DFT results

Q: What does PBEsol+SOC give for VMo3 (Immm)?
A: The calculated band gap is 0.00 eV.

Task: estimate the DFT (r2SCAN) result for SnSi₂O₆ (Ima2).
Answer: calculated band gap 3.99 eV

Task: estimate the DFT (LDA) result for Ca₂Au intermetallic (Cmce) ([100] axis strained by +1%, remaining dimensions unchanged).
Answer: calculated band gap 0.00 eV

Task: estimate the DFT (PBEsol) result for La2NiGa (Amm2).
Answer: calculated band gap 0.00 eV

Task: estimate the hybrid DFT (HSE06) result for Mg2CdZn3Se6 (P3m1) (on the lattice of Mg2CdZn3S6).
Answer: calculated band gap 2.78 eV

Q: What does r2SCANh give for indium sulfide (InS) (R3̄m) ([112̄0], [0001] shear strain component = +4.5%)?
A: The calculated band gap is 1.79 eV.
Experimentally, unstrained InS (Pnnm) has a band gap of 1.9 eV (single crystal, 300 K, optical measurements).

Q: What does hybrid DFT (HSE06) give for epsilon-Bi2O3 (Pccn) (+3% biaxial strain in the (100) plane, other dimensions held)?
A: The calculated band gap is 3.31 eV.
In experiments on unstrained Bi2O3 (α, monoclinic, P21/c), the band gap is 2.85 eV.

Task: estimate the hybrid DFT (HSE06) result for gallium aluminum arsenide (Ga₂Al₃As₅) (Cm).
Answer: calculated band gap 2.08 eV

Q: What does HSE06+D3(BJ) give for Se₄O₉ (R3̄) (-1% (0001) biaxial strain)?
A: The calculated band gap is 3.23 eV.

Q: What does HSE12s give for lanthanum tin antimonide (LaSn₂Sb) (P4/mmm)?
A: The calculated band gap is 0.00 eV.

Q: What does r2SCAN+rVV10 give for Nb₂FePtSn₂ intermetallic (I4̄2d) (+3% equibiaxial strain in (100), other strain components zero)?
A: The calculated band gap is 0.67 eV.

Task: estimate the HSEsol result for Si-III ([111] axis strained by +2.4%, remaining dimensions unchanged).
Answer: calculated band gap 0.00 eV
When unstrained Si (BC8, Ia-3) is measured, the band gap is 0.03 eV (direct).

Task: estimate the RS-DDH result for cesium potassium selenide (CsKSe) (P4₂/mmc).
Answer: calculated band gap 3.24 eV

Task: estimate the DFT (LDA) result for yttrium sulfide (Y₂S) (P4/nmm).
Answer: calculated band gap 0.00 eV

Q: What does DFT (PBEsol) give for silver gold tin antimonide (Ag₇AuSn₂Sb₂) (Fmm2)?
A: The calculated band gap is 0.00 eV.

Task: estimate the DFT (PBEsol) result for Sc₂AsTe (C2/m).
Answer: calculated band gap 0.00 eV

Q: What does DFT (LDA) give for YAgOS (R3̄m)?
A: The calculated band gap is 0.86 eV.

Task: estimate the hybrid DFT (HSE06) result for B11 TiCu (+1.5% (110) biaxial strain).
Answer: calculated band gap 0.00 eV

Task: estimate the hybrid DFT (HSE06) result for KLaF4 (P4/mmm).
Answer: calculated band gap 9.03 eV

Task: estimate the hybrid DFT (HSE06) result for magnesium lead tin selenide (MgPb₂SnSe₄) (C2/m) (at 3 GPa).
Answer: calculated band gap 0.53 eV

Q: What does r2SCAN+D3(BJ)-ATM+SOC give for MgCd2Zn2Te5 (Imm2)?
A: The calculated band gap is 1.35 eV.

Task: estimate the evGW0@r2SCAN result for 1T-SnSe2 (P-3m1) (+1.5% biaxial strain in the (0001) plane).
Answer: calculated band gap 1.30 eV
As measured, unstrained SnSe2 (P-3m1) has a band gap of 1.21 eV (300 K, piezoreflectance).

Q: What does DFT (LDA) give for Ir₃In₂Al intermetallic (P4/mmm) (+3.6% equibiaxial strain in (001), other strain components zero)?
A: The calculated band gap is 0.00 eV.

Task: estimate the hybrid DFT (HSE06) result for thallium bismuth selenide (TlBiSe₂) (R3m).
Answer: calculated band gap 0.83 eV